First-principles data

Task: estimate the DFT-HSE06 result for the monoclinic Ge₃Se₂Te(010) surface in P2₁/m, #11 (film thickness 4.0 Å).
Answer: calculated Eg^dir 2.061 eV

Q: What does DFT-r2SCAN give for the monoclinic Pb₂Sn₂SeTe₃(010) surface in C2/m, #12 (film thickness 11.1 Å)?
A: The calculated Eg^dir is 0.215 eV.

Q: What does HSEsol give for the trigonal Ca₂CdO₃(101̄0) surface in P3̄m1, #164 (film thickness 11.7 Å)?
A: The calculated Eg^dir is 1.847 eV.

Task: estimate the DFT-HSE06 result for the tetragonal ordered Rb₀.₈K₀.₂I(001) surface in I4/mmm, #139 (film thickness 18.1 Å).
Answer: calculated Eg^dir 4.822 eV

Task: estimate the DFT-PBEsol result for the orthorhombic scandium sesquitelluride(001) surface in Fddd, #70 (film thickness 18.2 Å) (remark: doubtful: the gap is so narrow that the bands may be crossed or inverted).
Answer: calculated Eg^dir 0.139 eV

Q: What does DFT-r2SCAN give for the (11-20) surface of Cs4HgP2 in R-3m (6.1 Å film)?
A: The calculated Eg^dir is 0.725 eV.

Task: estimate the DFT-HSE06 result for the hexagonal MgCdZnS₃(101̄0) surface in P6₃mc, #186 (film thickness 3.4 Å).
Answer: calculated Eg^dir 2.371 eV

Task: estimate the DFT-HSE06 result for the orthorhombic Ga₅N₂P₂As(100) surface in Imm2, #44 (film thickness 3.6 Å).
Answer: calculated Eg^dir 1.307 eV

Q: What does HSEsol give for Mg2CdZnS4 in Cm?
A: The calculated Eg^dir is 3.135 eV.

Task: estimate the r²SCAN+D3(BJ) result for a two-dimensional crystal of trigonal HfSTe in P3m1, #156 (1 ML).
Answer: calculated Eg^dir 0.860 eV

Q: What does DFT-HSE06 give for the monoclinic ordered PbSe₀.₅Te₀.₅(010) surface in C2/m, #12 (film thickness 4.4 Å)?
A: The calculated Eg^dir is 2.045 eV.
In the lab, bulk PbSe0.5Te0.5 (alloy, Fm-3m) shows a band gap of 0.3 eV (300 K, optical gap).

Task: estimate the DFT-HSE06 result for the monoclinic calcium pyroselenite(001) surface in C2/c, #15 (film thickness 10.7 Å).
Answer: calculated Eg^dir 4.981 eV